| crystal | space group | method | remark | result | observed |
|---|---|---|---|---|---|
| Ti2Si3C5 | P3m1 | PBEsol | - | elastic constant C33 358.4 GPa; elastic constant C44 55.46 GPa; Poisson's ratio (Hill average) 0.302; longitudinal speed of sound in a polycrystal 9.481 km/s; transverse speed of sound in a polycrystal 5.049 km/s; elastic Debye temperature 748.1 K | - |
| HfTe4 | #124 | PBEsol | - | elastic constant C33 55.52 GPa; elastic constant C44 17.39 GPa; Poisson's ratio (Hill average) 0.178; longitudinal speed of sound in a polycrystal 2.859 km/s; transverse speed of sound in a polycrystal 1.790 km/s; elastic Debye temperature 188.9 K | - |
| Sc2AuCuGe2 | #156 | PBEsol | - | elastic constant C33 172.7 GPa; elastic constant C44 71.11 GPa; Drude plasma energy (mean over directions) 1.613 eV; Drude plasma energy (in the basal plane) 1.830 eV; resistivity times mean free path, ρλ (mean over directions) 74.88 10⁻¹⁶ Ω m²; resistivity times mean free path, ρλ (in the basal plane) 61.76 10⁻¹⁶ Ω m² | - |
| Sr3Lu4O9 | #146 | PBEsol | - | elastic constant C33 239.2 GPa; elastic constant C44 42.49 GPa; highest zone-centre vibration of the computed cell 662.4 cm⁻¹; Poisson's ratio (Hill average) 0.307; longitudinal speed of sound in a polycrystal 5.123 km/s; transverse speed of sound in a polycrystal 2.703 km/s | - |
| Cs2K2OAt2 | I4/mmm | PBE0 | - | elastic constant C33 15.70 GPa; elastic constant C44 1.72 GPa; Poisson's ratio (Hill average) 0.301 | - |
| W2Zr2S7Se | P3m1 | GFN1-xTB (tight binding) | doubtful: it relaxed to a cell whose proportions differ from the given one's by over 8% | elastic constant C33 77.35 GPa; elastic constant C44 8.75 GPa; Poisson's ratio (Hill average) 0.317 | - |
| CsBaSb | P4/nmm | PBEsol | - | elastic constant C33 25.98 GPa; elastic constant C44 4.51 GPa; Poisson's ratio (Hill average) 0.324; longitudinal speed of sound in a polycrystal 2.414 km/s; transverse speed of sound in a polycrystal 1.232 km/s; elastic Debye temperature 110.3 K | - |
| Ta2NbRu2Cu | #99 | PBEsol | - | elastic constant C33 260.7 GPa; elastic constant C44 78.31 GPa; Drude plasma energy (mean over directions) 4.712 eV; Drude plasma energy (in the basal plane) 5.505 eV; resistivity times mean free path, ρλ (mean over directions) 10.38 10⁻¹⁶ Ω m²; resistivity times mean free path, ρλ (in the basal plane) 7.574 10⁻¹⁶ Ω m² | - |
| In3B2AsSb4 | R3m | PBEsol | - | elastic constant C33 125.2 GPa; elastic constant C44 22.26 GPa; Poisson's ratio (Hill average) 0.303; Vickers hardness (empirical estimate) 3.830 GPa; longitudinal speed of sound in a polycrystal 3.909 km/s; transverse speed of sound in a polycrystal 2.077 km/s | - |
| Mg4SSe2Te | #115 | PBEsol | - | elastic constant C33 51.54 GPa; elastic constant C44 20.14 GPa; Poisson's ratio (Hill average) 0.362; longitudinal speed of sound in a polycrystal 4.503 km/s; transverse speed of sound in a polycrystal 2.095 km/s; elastic Debye temperature 234.8 K | - |
| AlB2-type YB2 | - | PBEsol | - | elastic constant C33 345.5 GPa; elastic constant C44 171.6 GPa; Poisson's ratio (Hill average) 0.146; longitudinal speed of sound in a polycrystal 8.637 km/s; transverse speed of sound in a polycrystal 5.559 km/s; elastic Debye temperature 797.5 K | - |
| MgSiF6 | #148 | PBEsol | - | elastic constant C33 102.3 GPa; elastic constant C44 49.78 GPa; Poisson's ratio (Hill average) 0.010; longitudinal speed of sound in a polycrystal 5.128 km/s; transverse speed of sound in a polycrystal 3.608 km/s; elastic Debye temperature 514.2 K | - |
| Zr2NiAl8 | #123 | HSE06 | - | elastic constant C33 197.1 GPa; elastic constant C44 62.56 GPa; Poisson's ratio (Hill average) 0.248; longitudinal speed of sound in a polycrystal 6.999 km/s; transverse speed of sound in a polycrystal 4.053 km/s; elastic Debye temperature 526.8 K | - |
| Ga6Si5 | #167 | PBEsol | - | elastic constant C33 158.1 GPa; elastic constant C44 51.78 GPa; Poisson's ratio (Hill average) 0.230; longitudinal speed of sound in a polycrystal 5.694 km/s; transverse speed of sound in a polycrystal 3.372 km/s; elastic Debye temperature 419.4 K | - |
| YZrB4 | #191 | r2SCAN | - | elastic constant C33 391.9 GPa; elastic constant C44 206.9 GPa; Poisson's ratio (Hill average) 0.128; longitudinal speed of sound in a polycrystal 9.184 km/s; transverse speed of sound in a polycrystal 5.998 km/s; elastic Debye temperature 876.2 K | - |
| MoNbS2Se2 | #187 | rVV10 | - | elastic constant C33 57.05 GPa; elastic constant C44 9.17 GPa; Poisson's ratio (Hill average) 0.279 | - |
| NaLi2Sb | #160 | PBEsol | - | elastic constant C33 24.09 GPa; elastic constant C44 6.39 GPa; Poisson's ratio (Hill average) 0.199; longitudinal speed of sound in a polycrystal 3.720 km/s; transverse speed of sound in a polycrystal 2.280 km/s; elastic Debye temperature 258.2 K | - |
| Ir2PdGa3 | P4/mmm | HSE06 | - | elastic constant C33 247.5 GPa; elastic constant C44 63.07 GPa; Poisson's ratio (Hill average) 0.345; longitudinal speed of sound in a polycrystal 4.684 km/s; transverse speed of sound in a polycrystal 2.279 km/s; elastic Debye temperature 315.6 K | - |
| ZrSn2Se4Te2 | #156 | rVV10 | - | elastic constant C33 34.99 GPa; elastic constant C44 6.44 GPa; Poisson's ratio (Hill average) 0.320 | - |
| Hf2GaC | P63/mmc | PBEsol | - | elastic constant C33 266.6 GPa; elastic constant C44 104.0 GPa; Poisson's ratio (Hill average) 0.207; longitudinal speed of sound in a polycrystal 5.074 km/s; transverse speed of sound in a polycrystal 3.083 km/s; elastic Debye temperature 403.1 K | - |
| Pd8Ag | I4/mmm | PBEsol | - | elastic constant C33 234.9 GPa; elastic constant C44 83.66 GPa; highest zone-centre vibration of the computed cell 198.7 cm⁻¹; Poisson's ratio (Hill average) 0.366; longitudinal speed of sound in a polycrystal 4.735 km/s; transverse speed of sound in a polycrystal 2.178 km/s | - |
| TiV3C2N2 | #139 | PBEsol | - | elastic constant C33 650.7 GPa; elastic constant C44 180.3 GPa; Poisson's ratio (Hill average) 0.232; longitudinal speed of sound in a polycrystal 10.09 km/s; transverse speed of sound in a polycrystal 5.965 km/s; elastic Debye temperature 952.8 K | - |
| MgGa2Se4 | R-3m | rev-vdW-DF2 | - | elastic constant C33 44.06 GPa; elastic constant C44 12.24 GPa; Poisson's ratio (Hill average) 0.269 | - |
| HfZr3Zn2 | P4mm | HSE06 | - | elastic constant C33 144.3 GPa; elastic constant C44 102.5 GPa; Poisson's ratio (Hill average) 0.261; longitudinal speed of sound in a polycrystal 4.867 km/s; transverse speed of sound in a polycrystal 2.769 km/s; elastic Debye temperature 335.3 K | - |
| Ba2SSe | #166 | PBEsol | - | elastic constant C33 65.64 GPa; elastic constant C44 33.24 GPa; Poisson's ratio (Hill average) 0.264; longitudinal speed of sound in a polycrystal 3.973 km/s; transverse speed of sound in a polycrystal 2.250 km/s; elastic Debye temperature 231.4 K | - |
| BaMoO4 | #141 | PBEsol | - | elastic constant C33 143.0 GPa; elastic constant C44 14.87 GPa; Poisson's ratio (Hill average) 0.378; longitudinal speed of sound in a polycrystal 4.167 km/s; transverse speed of sound in a polycrystal 1.846 km/s; elastic Debye temperature 233.5 K | BaMoO4 (I41/a): Debye temperature = 295 K (calorimetric, relaxation calorimetry at very low temperatures) |
| Sc2TeS | #160 | PBEsol | - | elastic constant C33 170.1 GPa; elastic constant C44 71.50 GPa; Poisson's ratio (Hill average) 0.235; longitudinal speed of sound in a polycrystal 5.710 km/s; transverse speed of sound in a polycrystal 3.361 km/s; elastic Debye temperature 406.7 K | - |
| Nb8Cu | #139 | PBEsol | - | elastic constant C33 255.5 GPa; elastic constant C44 44.72 GPa; Poisson's ratio (Hill average) 0.407; longitudinal speed of sound in a polycrystal 5.115 km/s; transverse speed of sound in a polycrystal 2.024 km/s; elastic Debye temperature 265.9 K | - |
| Y2ZrN3 | #139 | PBEsol | - | elastic constant C33 422.9 GPa; elastic constant C44 134.9 GPa; Poisson's ratio (Hill average) 0.205; longitudinal speed of sound in a polycrystal 7.785 km/s; transverse speed of sound in a polycrystal 4.744 km/s; elastic Debye temperature 658.0 K | - |
| NbHf2SiC4 | #156 | PBEsol | - | elastic constant C33 308.7 GPa; elastic constant C44 36.99 GPa; Poisson's ratio (Hill average) 0.353; longitudinal speed of sound in a polycrystal 5.616 km/s; transverse speed of sound in a polycrystal 2.676 km/s; elastic Debye temperature 373.4 K | - |
| SrTlO6I | #149 | PBEsol+D3 | - | elastic constant C33 80.51 GPa; elastic constant C44 36.04 GPa; Poisson's ratio (Hill average) 0.324; longitudinal speed of sound in a polycrystal 4.484 km/s; transverse speed of sound in a polycrystal 2.288 km/s; elastic Debye temperature 305.8 K | - |
| Rb2Ca2AsSb | #99 | PBEsol | - | elastic constant C33 32.52 GPa; elastic constant C44 6.90 GPa; Poisson's ratio (Hill average) 0.277; longitudinal speed of sound in a polycrystal 3.223 km/s; transverse speed of sound in a polycrystal 1.791 km/s; elastic Debye temperature 178.3 K | - |